Computed values

With PBE, we obtain for BaGe [Cmcm] a volume of 34 Å³ per atom. Experimentally, it has a volume of 32.45 Å³/atom (diffraction).

Calculations on Ru₃TaTi₂ [P4/mmm, tetragonal] with PBEsol yield a volume of 15 Å³ per atom.

Calculations on B6O [R-3m] with LDA yield a volume of 7 Å³ per atom. Measurements on it find a volume of 7.37 Å³/atom (diffraction).

Calculations on BiPdSe [P2₁3, cubic] with rSCAN yield a volume of 23 Å³ per atom.

With RPBE, we obtain for RhRu [R-3m, rhombohedral] a volume of 14 Å³ per atom.

Calculations on L10 CuPd [P4/mmm, tetragonal] with PET-OMAD-S (machine-learned potential) yield a volume of 13 Å³ per atom. Measurements on CuPd (Pm-3m) find a volume of 13.34 Å³/atom (diffraction).

With LDA, we obtain for Cu₂IrRh [P3m1, trigonal] a volume of 13 Å³ per atom.

Calculations on α-N₂SZr₂ (under an applied pressure of 4 GPa) with WC yield a volume of 14 Å³ per atom. In experiments on N2SZr2 (P-3m1) at ambient pressure, the volume is 14.43 Å³/atom (diffraction).

Calculations on BaCu₂Se₂ [I4/mmm, tetragonal] (under biaxial strain of -0.5% in the (001) plane) with PBEsol yield a volume of 20 Å³ per atom. In the lab, unstrained BaCu2Se2 (I4/mmm) shows a volume of 21.52 Å³/atom (diffraction).

With PBE, we obtain for Ti [Fm-3m] a volume of 17 Å³ per atom. In experiments on Ti (P63/mmc), the volume is 17.64 Å³/atom (diffraction).

With PET-OMat-S (machine-learned potential), we obtain for beta′-CuZn a volume of 13 Å³ per atom. In the lab, CuZn (Pm-3m) shows a volume of 12.77 Å³/atom (diffraction).

Calculations on alpha2-AlTi₃ (under an applied pressure of 3 GPa) with PBEsol yield a volume of 16 Å³ per atom. When AlTi3 (P63/mmc) at ambient pressure is measured, the volume is 16.72 Å³/atom (300 K, diffraction).